Calculated properties

β-cristobalite silica [#122]; HSE06@PBE; theoretical direct band gap: 7.691 eV [experiment: SiO2 (P42/mnm): optical gap = 8.75 eV (single crystal, 290 K, optical absorption threshold)]
Mg3InC [Pm-3m]; r²SCAN (remark: without LO-TO splitting); ω_max(Γ): 511 cm^-1
rutile-type rhodium dioxide; r²SCAN; product of resistivity and electron mean free path along the c direction: 12.07 10⁻¹⁶ Ω m²
CdS [P63/mmc]; PBE0; theoretical direct band gap: 2.461 eV [experiment: CdS (wurtzite, P63mc): band gap = 2.42 eV (at Γ)]
TiWMoNi [F-43m]; GGA-PBEsol; C44: 99.85 GPa; ħω_p (directional average): 4.738 eV; ρ_0λ averaged over transport directions: 6.827 10⁻¹⁶ Ω m²; Poisson's ratio (Voigt–Reuss–Hill average): 0.353; speed of sound (longitudinal, polycrystalline): 5.442 km/s; transverse wave speed c_T in a polycrystalline solid: 2.594 km/s
beryllium zinc sulfide (BeZnS2) [#115], -1.2% uniaxial strain parallel to [100]; GGA-PBE; theoretical energy band gap: 2.98 eV
hexagonal lithium phosphide [#194], -1% equibiaxial strain in (0001); MS2; elastic strain energy: 1.253 meV per atom; average of the two in-plane principal stresses (tension taken as positive): -1.408 GPa
Nb3Ni [Pm-3m]; GGA-PBE; density of states within about 0.2 eV of the Fermi energy: 1.446 states/eV per atom; mean magnitude of the group velocity on the Fermi surface: 3.441 10⁵ m/s
Li-Mg compound LiMg [#187]; GGA-PBE; average volume per atom: 21.3 Å³/atom
rock-salt HfN [Fm-3m]; GGA-PBEsol; bulk modulus K: 294 GPa [experiment: bulk modulus = 260 GPa]
InAl2PAs2 [#119]; LDA; m_e*: 0.11 m0
ditantalum silicide (Ta2Si) [#140], under 4 GPa; GGA-PBEsol; density of states within about 0.2 eV of the Fermi energy: 0.541 states/eV per atom; ħω_p (directional average): 3.396 eV; intraband plasma frequency ω_p (E ∥ ab): 3.102 eV; Drude ħω_p (c-axis component): 3.918 eV; ρ_0λ averaged over transport directions: 18.24 10⁻¹⁶ Ω m²; ρλ perpendicular to the c-axis: 19.86 10⁻¹⁶ Ω m²
niobium titanium carbide (Nb2TiC3) [#71]; LDA; average volume per atom: 10.4 Å³/atom
MgGeN2 [R3m]; GGA-PBE; frequency of the lowest Γ-point optical mode (negative values denote imaginary frequencies): 152.4 cm^-1
CsCl-type YTl [Pm-3m]; GGA-PBE; density of states within about 0.2 eV of the Fermi energy: 0.721 states/eV per atom; mean magnitude of the group velocity on the Fermi surface: 3.917 10⁵ m/s; Voigt–Reuss–Hill shear modulus: 17.91 GPa; Hill-averaged Young's modulus: 48.54 GPa; C11: 66.05 GPa; C12: 50.88 GPa
ZnO [F-43m], +2.4% uniaxial strain along [110], other dimensions held; r²SCAN; theoretical direct band gap: 1.080 eV [experiment: unstrained ZnO (zinc blende, F-43m): band gap = 3.27 eV]